According to HSE06+D3(BJ), Sb4Se3Te3 (space group Cm) has a computed smallest direct gap of 0.209 eV.
According to PBE, bismuth tantalum oxide (BiTaO4) (space group I41/amd) has a computed smallest direct gap of 3.389 eV. When BiTaO4 (P-1) is measured, the band gap is 3.06 eV (powder, UV-vis diffuse reflectance).
At the revPBE level, wurtzite HgTe(10-10) (space group P63mc) (film 16.0 angstroms in thickness) shows a computed smallest direct gap of 0.258 eV. In the lab, bulk HgTe (F-43m) shows a band gap of 0.0 eV (300 K).
According to HSE06@PBE, orthorhombic ZnSiN2(100) (space group Pna21) (film 10.5 angstroms in thickness) has a computed smallest direct gap of 3.493 eV.
According to PBE+D3, the (110) surface of chalcopyrite Ga2PAs (space group I-42d) (9.8 Å film) has a computed smallest direct gap of 1.193 eV. When GaP0.5As0.5 (alloy, F-43m) is measured, the smallest direct gap is 2.04 eV (polycrystal, 1e+17 carriers per cm³, 300 K, electroreflectance).
At the LDA level, a sheet of Sb4S3Te3 (space group Cm) (N = 2 layers) shows a computed smallest direct gap of 0.302 eV.
According to HSE06@PBE, the (11-20) surface of In2AlSb3 (space group P3m1) (9.1 Å film) has a computed smallest direct gap of 1.530 eV.
At the LDA level, the (100) facet of hafnium tin oxide (HfSnO4) (space group Cmmm) (film 13.5 angstroms in thickness) shows a computed smallest direct gap of 1.506 eV.
According to r2SCAN, the (11-20) facet of lithium gallium sulfide (LiGaS2) (space group R3m) (film 9.0 angstroms in thickness) has a computed smallest direct gap of 2.343 eV. In the lab, bulk LiGaS2 (orthorhombic Pna21) shows a band gap of 4.15 eV (single crystal, optical absorption).
At the HSE06@PBE level, GeHfO4 (space group Cmmm) shows a computed smallest direct gap of 3.262 eV.
According to GLLB-SC, barium sulfide (BaS2) (space group Cmmm) has a computed smallest direct gap of 3.181 eV.
According to HSE06@PBE, β-Mg2P2O7(110) (space group C2/m) (film 15.0 angstroms in thickness) has a computed smallest direct gap of 6.872 eV.
According to PBE+D3(BJ), Cd3SSeTe(11-20) (space group P3m1) (film 8.8 angstroms in thickness) has a computed smallest direct gap of 1.399 eV.
At the HSEsol level, the (101) surface of Bi2O2Se (space group I4/mmm) (7.5 Å film) shows a computed smallest direct gap of 2.576 eV.
At the HSE06@PBE level, InAl2As2Sb (space group Imm2) shows a computed smallest direct gap of 1.207 eV.
According to LDA, the (100) surface of ZrO2 (space group P42/nmc) (5.4 Å film) has a computed smallest direct gap of 2.590 eV. When ZrO2 (tetragonal, P42/nmc) is measured, the smallest direct gap is 5.87 eV (film, nanostructure, 5 nm layers in Al2O3 nanolaminate, Al2O3 absorption subtracted, optical transmission and reflection).
According to WC, the (100) surface of GeSi5 (space group I-4m2) (7.7 Å film, hydrogen-capped) has a computed smallest direct gap of 1.075 eV.
At the HSE06@PBE level, Ge2SbBiS5 (space group P3m1) shows a computed smallest direct gap of 0.867 eV.
According to PBE0@PBE, a sheet of alpha-GeS (1-layer slab) has a computed smallest direct gap of 3.161 eV. In the lab, bulk GeS (Pnma) shows a smallest direct gap of 1.6 eV (single crystal, room-temperature absorption).
According to PBE, monoclinic InGaO3(001) (film 11.8 angstroms in thickness) has a computed smallest direct gap of 0.596 eV. In experiments on bulk InGaO3 (β-Ga2O3 type, C2/m), the band gap is 3.3 eV (approximate).
According to r2SCAN, B2NP (space group R3m) has a computed smallest direct gap of 1.509 eV.
At the HSE06@PBE level, the (100) surface of Zn3S2Se (space group Imm2) (5.7 Å film) shows a computed smallest direct gap of 3.526 eV.
According to PBE, the (11-20) surface of InGaNAs (space group R3m) (3.7 Å film) has a computed smallest direct gap of 1.972 eV.
At the PBEsol level, the (11-20) facet of cadmium zinc selenide (CdZnSe2) (space group P3m1) (film 8.3 angstroms in thickness) shows a computed smallest direct gap of 1.762 eV. In experiments on bulk CdZnSe2 (alloy, F-43m), the band gap is 2.1 eV (experimental value quoted from Adachi's 2009 compilation).